[the study of doping limits (r2SCAN+rVV10, against HSE06's band edges)] NaAlSe₂ (space group I4/mcm): n-type doping limit below the conduction band minimum = 1.26 eV
[r2SCAN+U+rVV10] LiNiO2 (space group C2/m): E_form = -1.5 eV atom⁻¹ [experimental value: LiNiO2 (R-3m): formation enthalpy -593.2 kJ/mol (powder, 298 K, high-temperature oxide melt drop solution calorimetry)]
[r2SCAN+rVV10] Sn₂Te₃ (space group Pnma): rigidity modulus = 9 GPa, Young's modulus E = 24 GPa
[r2SCAN] Ag₁₈CuN₆Se₅O₁₈ (space group P3): E_form = 0.0 eV atom⁻¹
[HSE06] Zn₃In₂Se₆ (space group R3): E_form = -0.8 eV atom⁻¹
[r2SCAN] MnPt₅ (space group C2/m): maximum local magnetic moment = 4.09 μ_B, Js = 0.00 T, magnitude of the spin polarization at the Fermi level = 0.00 %, energy gain of the FM state over the most stable alternative spin configuration = -57 meV per magnetic atom
[r2SCAN] Ag₇Al (space group P4/mmm): compression modulus = 107 GPa
[r2SCAN+rVV10] CaIn (space group Pm3̄m), (211) surface plane: surface energy = 0.9 J/m2
[the study of adsorption in HSE06+D4 (starting from r2SCAN's structures)] ScIrAl5 (space group P4/mmm), (001) surface: HSE06-D4 Ead of Cl = -2.628 eV
[r2SCAN+rVV10] LaBi₃O₄Br₄ (space group Amm2): cell volume per atom = 21 Å3/atom
[r2SCAN] BaPtAs (space group P2₁3), (210) surface plane: workfunction = 3.0 eV
[vdW-DF3-opt2] Sb₂Se₂S (space group R3̄m): cell volume per atom = 26 Å3/atom